Within r2SCAN+rVV10, ordered Na0.25Li0.75I (P3m1) is found to have a static dielectric constant of 5.2.
neodymium tantalate (Cmc2_1) was studied in r2SCAN, where its formation energy equals -3.45 eV per atom.
Within r2SCAN, NaCaVO4 (Cmcm) is found to have an electronic permittivity of 3.15, a lowest optical vibration of 60 cm⁻¹, a highest vibration at Γ, with the longitudinal shift of 960 cm⁻¹ and a polar coupling factor 1/ε∞ − 1/ε0 of 0.240.
Within HSE06, CuGeSiP3 (Cc) is found to have a computed band gap of 0.88 eV.
KNaO (P-62m) was studied in HSE06, where its computed band gap equals 3.38 eV.
Within r2SCAN with independent particles and HSE06's gap, at long wavelengths, rutile tin dioxide is found to have a long-wave birefringence by independent particles of 0.079 and a long-wave refractive index by independent particles of 1.94. As measured, it has a size of the birefringence of 0.096 (cassiterite, at 589 nm, mean value, natural mineral) and a refractive index of 1.997 (tetragonal, 293 K).
Mg2Ga2Al (I4/mmm) was studied in r2SCAN, where its density equals 3.86 g/cm³, its energy above competing phases equals 129 meV/atom, its cohesive energy equals 2.55 eV/atom and its states at Fermi level equals 0.35 per eV per atom.
full-Heusler LuNi2Sn was studied in r2SCAN, where its width of the hyperbolic range of photon energy equals 0.00 eV, its chroma C* equals 13, its lightness L* equals 76, its redness a* equals 6, its yellowness b* equals 12 and its least plasma energy over polarisations equals 4.06 eV.
Within r2SCAN+rVV10, averaged at 300 K, half-Heusler YPdBi (F-43m) is found to have a mean hole mass of 0.20 mₑ.
Li2ZnGe (F-43m) was studied in HSE06, where its volume equals 14.3 Å³ per atom. Experiment gives it a volume of 14.28 Å³/atom (diffraction).
NaBiF6 (R-3) was studied in r2SCAN, where its volume equals 15.7 Å³ per atom. Experimentally, NaBiF6 (R-3) has a volume of 16.36 Å³/atom (diffraction).
Within PBEsol with the coupling to phonons, with spin-orbit coupling, TiReTc2 (Fm-3m) is found to have a Sommerfeld coefficient γ, with spin-orbit coupling of 12.28 mJ/(mol K²).